Crystal	Space group	Case	Functional	Result	lab value
wurtzite beryllium oxide	-	+1.8% shear deformation between [11-20] and [1-100]	hybrid DFT (HSE06)	computed smallest direct gap 9.618 eV; strain-induced change in total energy 1.162 meV per atom; shearing stress (τ) 3.023 GPa	unstrained BeO (P63mc): band gap = 10.6 eV
BaYNaTe3	#63	-	BLYP	computed smallest direct gap 1.369 eV	-
InAlSbAs	Pmm2	-	hybrid DFT (HSE06)	computed smallest direct gap 0.995 eV	-
MgIn2ZrN4	#25	-	HISS	computed smallest direct gap 2.487 eV	-
C6H10S2	#14	+1.5% biaxial strain in (001), no Poisson relaxation	rVV10	computed smallest direct gap 3.114 eV	-
CaC2 (calcium carbide)	#139	+1.5% (001) biaxial strain	DFT (PBEsol)	computed smallest direct gap 2.275 eV	-
C22H14N2	#14	-	HSE06+D3(BJ)	computed smallest direct gap 2.879 eV	-
Cd2Sn2SiO8	#12	under 2.5 GPa	BEEF-vdW	computed smallest direct gap 1.204 eV	-
Mg2SnSiN4	#82	-	GW (G0W0 from r2SCAN)	computed smallest direct gap 4.016 eV	-
MgZnGa2Al2O8	Imm2	-0.5% biaxial strain in the (001) plane	PBE0	computed smallest direct gap 6.201 eV; median photon energy hν for optical transitions 14.20 eV	-
Sc2Si4O11	P-1	at 6 GPa	GW (G0W0 from HSE06)	computed smallest direct gap 7.516 eV	-
Ga4SbAs3	Cm	+3% uniaxial strain along [001], other dimensions held	hybrid DFT (HSE06)	computed smallest direct gap 0.272 eV; strain-induced change in total energy 8.703 meV per atom; uniaxial normal stress (compression negative) 3.821 GPa	GaAs0.75Sb0.25 (alloy, F-43m): band gap = 1.08 eV (film, 300 K, photoemission)
Gd2S3-type yttrium oxide	-	-	HSE12	computed smallest direct gap 4.797 eV	Y2O3 (Ia-3): optical gap = 5.61 eV (polycrystal, Tauc analysis of the UV absorption edge)
C4H8N3O4As	#1	-	B3PW91	computed smallest direct gap 5.144 eV	-
CuAlTe2	I-42d	+1.5% biaxial strain in the (001) plane	DFT (r2SCAN)	computed smallest direct gap 1.567 eV	unstrained CuAlTe2 (I-42d): band gap = 2.06 eV (approximate)
Si6H22N2O6P2	#14	-	GW (G0W0 from r2SCAN)	computed smallest direct gap 6.486 eV	-